First-principles data

compound; symmetry; case; method; result; lab value
LiS; P-6m2; -; hybrid DFT (HSE06); calculated bandgap 1.1 eV; -
InGa₂BAs₄; R3m, rhombohedral; -; DFT (PBEsol); "elastic stiffness constant C33 165.3 GPa; elastic stiffness constant C44 36.68 GPa; Poisson's ratio (Voigt–Reuss–Hill average) 0.270; H_V (empirical estimate) 5.907 GPa; isotropic aggregate V_P 4.790 km/s; v_t (polycrystal) 2.689 km/s"; -
BaCa₄Zn; P4/mmm, tetragonal; -; HSE12s; volume per atom 41 Å^3/atom; -
K2Mg2PSb; P4mm; -; DFT (PBEsol); volume per atom 28 Å^3/atom; -
dihafnium nitride; Pnnm, orthorhombic; -; DFT (PBEsol); E_form -1.3 eV atom⁻¹; -
Re₃FeB₄; Pm, monoclinic; -; DFT (r2SCAN); avg. distance from Re to its 7 NNs 2.311 angstrom; -
ZrTiSi₂; Pmc2₁, orthorhombic; -; DFT (PBEsol); "electron-phonon interaction constant lambda 0.134; mean free path l_e of conduction electrons at 300 K 14.53 nm"; -
TlIn₃H₄S₄; P1, triclinic; -; rVV10; volume per atom 23 Å^3/atom; -
Si₄Ge₃C; P-43m, cubic; -; HSE12s; volume per atom 18 Å^3/atom; -
Pb₃CdSeTe₃; Amm2, orthorhombic; -; PET-OMAD-S (machine-learned potential); lowest optical phonon frequency at Γ (imaginary shown as negative) 21.75 cm⁻¹; -
ScZn2NiB; P4/mmm; -; SevenNet-0 (machine-learned potential); incompressibility 160 GPa; -
PdCu; R-3m, rhombohedral; in the PdAg lattice; HISS; calculated bandgap 0.0 eV; unstrained PdCu (Pm-3m): band gap = 0 eV (metallic, no gap)